Simulation summary

| Crystal | Symmetry | Case | Theory | Remark | Result | experiment |
|---|---|---|---|---|---|---|
| (310)-oriented ordered In₀.₇₅Ga₀.₂₅Sb surface | No. 215 | - | r2SCAN+rVV10 | - | surface energy 0.72 J/m² | - |
| aurivilliusite (Hg₂OI) | - | - | r²SCAN | - | electronic permittivity by r2SCAN 6.82 | - |
| MgCa₂O₃ | No. 164 | - | r²SCAN | - | density 3.45 g/cm³; energy above competing phases 80 meV/atom; cohesive energy 5.46 eV/atom | - |
| Mo₇Nb₃ | No. 123 | - | r²SCAN | - | bulk modulus 243 GPa | - |
| (010)-oriented IrTi₃N surface | No. 74 | - | GGA-PBEsol | - | surface energy 2.53 J/m² | - |
| Co₅Sc₆ | No. 139 | - | r²SCAN | - | bulk modulus 90 GPa | - |
| V₂Mg₃O₈ | No. 64 | - | r2SCAN+rVV10 | - | volume 10.9 Å³ per atom | - |
| ordered Mg₀.₇₅Zn₀.₂₅Te | No. 121 | - | G0W0@r2SCAN | - | calculated band gap by G0W0 3.67 eV | - |
| (101)-oriented ZnAg₂GeSe₄ surface | No. 82 | - | r2SCAN+rVV10 | - | surface energy 0.46 J/m² | - |
| AuMgF₅ | No. 2 | - | r²SCAN | - | density 5.50 g/cm³; energy above competing phases 17 meV/atom; cohesive energy 3.67 eV/atom | - |
| MoHf₅Si₄ | No. 83 | - | r²SCAN | - | volume 17.2 Å³ per atom | - |
| NiAu8Sc7S16 | C2/m | - | r2SCANh | - | volume 22.2 Å³ per atom | - |
| Sr15CaCo8Nb8O48 | Cm | (001) surface, no spin | r2SCAN+U | - | surface energy 1.78 J/m² | - |
| HoRh4Si2 | Pnma | (010) surface | r²SCAN | - | work function 4.12 eV | - |
| (010)-oriented Ca₂PN₃ surface | No. 64 | - | r²SCAN | - | ionization potential 2.29 eV | - |
| ordered RhGa₀.₅Al₀.₅ | No. 225 | - | r²SCAN | - | density 9.41 g/cm³; energy above competing phases 2 meV/atom; cohesive energy 5.27 eV/atom; states at Fermi level 0.25 per eV per atom | - |
| Zn₅Ag₅Na₂ | No. 47 | - | r²SCAN | - | energy of formation -0.06 eV per atom | - |
| Cd3ZnS4 | P-43m | - | r2SCAN+rVV10 | - | shear modulus 19 GPa; Young's modulus 53 GPa | - |
| (112̄2)-oriented Bi₃Ca₅O surface | No. 193 | - | r²SCAN | - | surface energy 0.47 J/m² | - |
| La₂Sr₂O₅ | No. 64 | - | r²SCAN | - | electronic permittivity by r2SCAN 4.23 | - |
| Sr3Ga3N5 | C2/c | - | HSE | - | calculated band gap 2.45 eV | - |
| (112̄0)-oriented GaLuO₃ surface | No. 185 | - | r²SCAN | - | surface energy 1.03 J/m² | - |
| Ce3Pt4 | R-3 | - | r²SCAN | the magnetic order is undecided | net moment 0.41 μB per atom | - |
| ordered SnSe₀.₅S₀.₅ | No. 31 | - | HSE | - | calculated band gap 1.04 eV | - |
| Sc₅Se₅S₂ | No. 12 | - | r²SCAN | - | energy of formation -1.97 eV per atom | - |
| (110)-oriented WV₄Ti surface | No. 216 | - | r²SCAN | - | surface energy 2.78 J/m² | - |
| (101)-oriented Tm₂S₃ surface | No. 62 | - | r2SCAN+rVV10 | - | surface energy 0.65 J/m² | - |
| (211)-oriented diamond-cubic Ge surface | No. 227 | - | r²SCAN | - | surface energy 1.25 J/m² | Ge (Fd-3m): surface energy = 1.06 J/m² ({111} implied) |
| (101)-oriented RuMg₃Y surface | No. 62 | slab: large | RPBE | - | adsorption energy of Cl by RPBE -2.33 eV; adsorption energy of OH by RPBE -1.81 eV; adsorption energy of Cl less that of OH by RPBE -0.53 eV | - |
| HgSHCl | No. 186 | - | r2SCAN+rVV10 | - | net moment 0.00 μB per atom | - |
| wurtz-stannite GaCd₂AgS₄ | - | - | HSE | - | calculated band gap 2.25 eV | band gap = 2.15 eV (300 K) |
| Au3(BN4O12)(NO2)4(NO3)12 | P-1 | (01-1) surface | r2SCAN+rVV10 | perhaps lowered by a distortion | surface energy 0.26 J/m² | - |